Calculated properties

crystal	symmetry	measured	functional	remark	V/N [Å³/atom]
6H-cadmium diiodide	P-3m1, no. 164	CdI2 (P3m1): volume = 35.47 Å³/atom (diffraction)	PBE+D3(BJ)	-	35
SiGe3O8	P1	-	MACE-MPA-0 (machine-learned potential)	-	19
VNbO<sub>5</sub>	Pmc2<sub>1</sub>, no. 26	-	DFT (PBE)	-	16
BaSe2	C2/c	volume = 33.10 Å³/atom (diffraction)	SevenNet-0 (machine-learned potential)	doubtful	35
A15 Nb<sub>3</sub>Sb	-	volume = 18.24 Å³/atom (diffraction)	DFT (PBEsol)	-	18
SnHf<sub>3</sub>O<sub>8</sub>	P3m1, no. 156	-	DFT (PBE)	-	30
LiAg<sub>3</sub>Pd<sub>2</sub>H<sub>4</sub>	Amm2, no. 38	-	SevenNet-l3i5 (machine-learned potential)	-	11
BN (boron nitride)	P-6m2, no. 187	BN (F-43m): volume = 5.91 Å³/atom (diffraction)	rev-vdW-DF2	-	9